According to Stillinger-Weber (force field), Zn4SeS3 in P-43m has a mean atomic volume of 21 Å^3/atom.
At the PBE+D3(BJ) level, TiSnS2Se2 in P2/m shows a mean atomic volume of 22 Å^3/atom.
Measurements on ZnCO3 (R-3c) find a volume of 9.39 Å³/atom (diffraction). According to PBE, calcite-type zinc(II) carbonate has a mean atomic volume of 10 Å^3/atom.
According to PET-OMat-S (machine-learned potential), pyrite-type CdSe2 in Pa-3 has a mean atomic volume of 26 Å^3/atom.